Simulation summary

1. Ca$_{3}$Co$_{2}$Ge$_{3}$ (No. 63): PBE lattice parameter a 4.211 Å, unit-cell edge length b 10.91 Å, cell length c 13.95 Å
2. ordered Sn$_{0.5}$Ge$_{0.5}$Se$_{0.5}$S$_{1.5}$ (No. 1): PBEsol lattice parameter a 5.685 Å, unit-cell edge length b 5.787 Å, cell length c 6.229 Å, ρ$_{calc}$ 3.861 g/cm3, nearest-neighbor distance averaged over all atoms 2.286 Å, smallest first-neighbour distance of tin 2.422 Å
3. Al3NP2 (P3m1), -1.5% biaxial strain in the (0001) plane: PBE lattice parameter a 3.580 Å, cell length c 9.081 Å, ρ$_{calc}$ 2.585 g/cm3, nearest-neighbor distance averaged over all atoms 2.132 Å, smallest first-neighbour distance of phosphorus 2.280 Å, maximum distance from P to its first-shell neighbors 2.358 Å
4. MoReS$_{3}$Se (No. 156): PBE+D3(BJ) lattice parameter a 3.135 Å, cell length c 12.35 Å, ρ$_{calc}$ 7.224 g/cm3, nearest-neighbor distance averaged over all atoms 2.418 Å, smallest first-neighbour distance of sulfur 2.363 Å, maximum distance from S to its first-shell neighbors 2.399 Å
5. CoNi$_{3}$Si$_{8}$ (No. 12): PBEsol lattice parameter a 12.55 Å, unit-cell edge length b 3.792 Å, cell length c 6.545 Å, ρ$_{calc}$ 4.976 g/cm3, nearest-neighbor distance averaged over all atoms 2.300 Å, conventional unit-cell parameter β 100.1 degrees
6. Hf$_{2}$VCN$_{2}$ (No. 71): PBE (remark: doubtful) lattice parameter a 3.192 Å, unit-cell edge length b 4.390 Å, cell length c 9.498 Å, ρ$_{calc}$ 11.18 g/cm3, nearest-neighbor distance averaged over all atoms 2.195 Å, smallest first-neighbour distance of nitrogen 2.195 Å
7. In6PAs5 (P3m1), -2.4% biaxial strain in the (0001) plane: r2SCAN lattice parameter a 4.193 Å, cell length c 21.34 Å, ρ$_{calc}$ 5.594 g/cm3, nearest-neighbor distance averaged over all atoms 2.591 Å, smallest first-neighbour distance of phosphorus 2.556 Å, maximum distance from P to its first-shell neighbors 2.563 Å
8. hexagonal LaCl$_{3}$ (No. 176): PBEsol lattice parameter a 7.429 Å, cell length c 4.312 Å, ρ$_{calc}$ 3.952 g/cm3, nearest-neighbor distance averaged over all atoms 2.916 Å; vs experiment: a = 7.48, c = 4.38 Å (Y(OH)3 type), density = 3.842 g/cm³ (hexagonal, 293 K)
9. Mg$_{2}$CdFeO$_{4}$ (No. 123), at 5 GPa: PBEsol lattice parameter a 3.952 Å, cell length c 5.706 Å, ρ$_{calc}$ 5.234 g/cm3, nearest-neighbor distance averaged over all atoms 2.091 Å, smallest first-neighbour distance of magnesium 2.437 Å, maximum distance from Mg to its first-shell neighbors 2.437 Å
10. Mg$_{3}$Al$_{4}$ (No. 12), (001)-plane biaxial strain: -1%: LDA lattice parameter a 9.682 Å, unit-cell edge length b 2.915 Å, cell length c 8.897 Å, ρ$_{calc}$ 2.402 g/cm3, nearest-neighbor distance averaged over all atoms 2.893 Å, smallest first-neighbour distance of aluminum 2.875 Å
11. ordered W$_{0.5}$Mo$_{0.5}$S$_{2}$, atomically thin sheet, uniaxial strain ε$_{yy}$ = -0.75%, y in-plane and ⊥ shortest lattice vector: PBE lattice parameter a 3.195 Å, unit-cell edge length b 5.486 Å, nearest-neighbor distance averaged over all atoms 2.412 Å, separation of the outermost nuclei along the surface normal 3.139 Å, smallest first-neighbour distance of sulfur 2.407 Å, maximum distance from S to its first-shell neighbors 2.420 Å
12. ordered Hg$_{0.5}$Zn$_{0.5}$Se$_{0.5}$Te$_{0.5}$ (No. 160): PBE lattice parameter a 4.405 Å, cell length c 21.46 Å, ρ$_{calc}$ 6.529 g/cm3, nearest-neighbor distance averaged over all atoms 2.588 Å
13. orthorhombic ZnGeN2 (Pna21): PBE lattice parameter a 5.511 Å, unit-cell edge length b 6.496 Å, cell length c 5.249 Å, ρ$_{calc}$ 5.869 g/cm3, nearest-neighbor distance averaged over all atoms 1.919 Å, smallest first-neighbour distance of zinc 2.049 Å; vs experiment: a = 6.44, b = 5.467, c = 5.191 Å (ordered orthorhombic, wurtzite-derived, Pna21 setting, x-ray diffraction, on the paper's own axes)
14. Sr2SnTiO6 (P4/mmm), at 12 GPa: PBEsol lattice parameter a 5.510 Å, cell length c 3.911 Å, ρ$_{calc}$ 6.123 g/cm3, nearest-neighbor distance averaged over all atoms 2.087 Å, average of the 6 shortest interatomic distances from the Sn site 1.983 Å
15. GaAl$_{2}$B$_{3}$N$_{6}$ (No. 156): r2SCAN lattice parameter a 2.861 Å, cell length c 14.10 Å, ρ$_{calc}$ 3.990 g/cm3, nearest-neighbor distance averaged over all atoms 1.658 Å
16. GaAlNP (No. 160): PBE lattice parameter a 3.477 Å, cell length c 17.98 Å, ρ$_{calc}$ 3.751 g/cm3, nearest-neighbor distance averaged over all atoms 2.001 Å
17. CrTiCN (R3m), +2% biaxial strain in the (0001) plane: PBEsol (remark: not the ground state) lattice parameter a 3.019 Å, cell length c 13.99 Å, ρ$_{calc}$ 5.681 g/cm3, nearest-neighbor distance averaged over all atoms 2.067 Å, smallest first-neighbour distance of nitrogen 2.099 Å, maximum distance from N to its first-shell neighbors 2.114 Å
18. RbC$_{8}$ (No. 191), +2% strain applied along the [0001] axis: LDA lattice parameter a 4.932 Å, ρ$_{calc}$ 2.547 g/cm3, nearest-neighbor distance averaged over all atoms 1.615 Å, smallest first-neighbour distance of carbon 1.423 Å, maximum distance from C to its first-shell neighbors 1.424 Å, mean ε$_{trans}$ -0.033 %
19. Te (No. 26): PBE lattice parameter a 3.161 Å, unit-cell edge length b 4.568 Å, cell length c 9.222 Å, ρ$_{calc}$ 6.365 g/cm3; vs experiment: Te (hexagonal-rhombohedral, metallic, P3121): density = 6.24 g/cm³
20. K$_{3}$Cu$_{3}$As$_{2}$ (No. 166), (0001)-plane biaxial strain: -1.5%: r2SCAN lattice parameter a 5.658 Å, cell length c 20.76 Å, ρ$_{calc}$ 3.962 g/cm3, nearest-neighbor distance averaged over all atoms 2.736 Å, smallest first-neighbour distance of potassium 3.272 Å, maximum distance from K to its first-shell neighbors 3.827 Å
21. GeO$_{2}$ (No. 155): PBE lattice parameter a 8.508 Å, cell length c 8.379 Å, ρ$_{calc}$ 2.977 g/cm3, nearest-neighbor distance averaged over all atoms 1.761 Å; vs experiment: GeO2 (phase not stated): density = 4.28 g/cm³
22. CsFeInF6 (Imma): PBE+U lattice parameter a 7.557 Å, unit-cell edge length b 7.964 Å, cell length c 11.10 Å
23. InGaPAs (Pm): PBEsol lattice parameter a 7.081 Å, unit-cell edge length b 4.065 Å, cell length c 7.086 Å, ρ$_{calc}$ 5.030 g/cm3, nearest-neighbor distance averaged over all atoms 2.445 Å, conventional unit-cell parameter β 109.9 degrees
24. AlB2-type CrB2 (P6/mmm), at 4 GPa: PBE lattice parameter a 2.946 Å, cell length c 3.010 Å, ρ$_{calc}$ 5.402 g/cm3, nearest-neighbor distance averaged over all atoms 1.891 Å, smallest first-neighbour distance of chromium 2.271 Å, maximum distance from Cr to its first-shell neighbors 2.271 Å; vs experiment: CrB2 (P6/mmm) at ambient pressure: density = 5.22 g/cm³ (pycnometry); CrB2 (hexagonal, P6/mmm) at ambient pressure: a = 2.969 Å